DFT results

| Formula | Space group | Case | Method | Remark | Result | experiment |
|---|---|---|---|---|---|---|
| GaTe | - | sheet, -0.5% biaxial strain in its plane | PET-OMat-S (machine-learned potential) | - | energy relative to the unstrained cell 0.329 meV/atom; mean in-plane stress, positive in tension -0.255 N/m | - |
| ZrTi3N4 | Imma | - | GFN1-xTB (tight binding) | - | energy relative to the P4/mmm order -71.91 meV/atom | - |
| HfTiN2 | R3m | - | PET-OMAD-S (machine-learned potential) | - | volume 13.1 Å³/atom | - |
| HfTiGe2 | R-3m | - | SCAN | - | formation energy -0.60 eV/atom | - |
| HfZrO4 (HZO) | P2_1/c | - | DFT-PBEsol | - | volume 12.6 Å³/atom | - |
| Pd6GeSi2 | P-6 | +3% (0001) biaxial strain | DFT-PBEsol | doubtful: the k-mesh, or the interpolation on it, may be too coarse | density of states within about 0.2 eV of the Fermi level 0.218 states/eV per atom | - |
| Ga2PAs | P3m1 | - | PBE+D4 | - | calculated band gap 0.86 eV | Ga2PAs (alloy, F-43m): band gap = 2.0 eV (300 K) |
| MnFePd3Ni3 | Pmm2 | - | DFT-PBEsol | - | lattice constant a 3.697 Å; lattice constant b 3.725 Å; lattice constant c 7.279 Å; density 10.04 g/cm³; mean distance to the nearest neighbour 2.564 Å; shortest distance from Pd to its first shell of neighbours 2.545 Å | - |
| TiTa2NbC4 | R3m | - | PET-MAD-S 1.6 (machine-learned potential) | - | shear modulus (Hill average) 156.4 GPa; Young's modulus (Hill average) 386.1 GPa; elastic constant C11 439.8 GPa; elastic constant C12 119.9 GPa; elastic constant C13 167.0 GPa; elastic constant C33 391.9 GPa | - |
| Sc2MnS4Cl2 | I4/mmm | +2.25% [110]/[001] shear strain | PW91 | doubtful: the average over energy may be far from the value at the Fermi level itself, and can even change the other way | spin polarisation near the Fermi level 89.38 % | - |
| AgAuCu3Al5 | Cm | -3% biaxial strain in the (100) plane | DFT-PBE | - | lattice constant a 12.38 Å; lattice constant b 4.059 Å; lattice constant c 7.138 Å; density 6.960 g/cm³; mean distance to the nearest neighbour 2.483 Å; shortest distance from Al to its first shell of neighbours 2.401 Å | - |
| HfMoS2Te2 | P3m1 | +1.6% (0001) biaxial strain | rev-vdW-DF2 | - | strain normal to the (0001) plane -1.284 % | - |
| InAlN2 | Cm | +1.6% (001) biaxial strain | HSE06@PBE | - | calculated smallest direct gap 2.187 eV | Al0.5In0.5N (alloy, wurtzite, P63mc): optical gap = 2.56 eV (film, sputtered on sapphire, degenerate n-type 10^20-10^21 cm-3, Burstein-Moss shifted) |
| BaYAs | I4/mmm | +2% biaxial strain in (110), no Poisson relaxation | DFT-PBEsol | - | calculated band gap 0.00 eV | - |
| CdMnZnS3 | Imm2 | - | DFT-PBEsol | - | largest spin moment on one atom 3.889 μB | - |
| GaB3P4 | P-43m | - | PET-OMAD-S (machine-learned potential) | - | lowest optical phonon at the zone centre (negative if imaginary) 173.3 cm⁻¹ | - |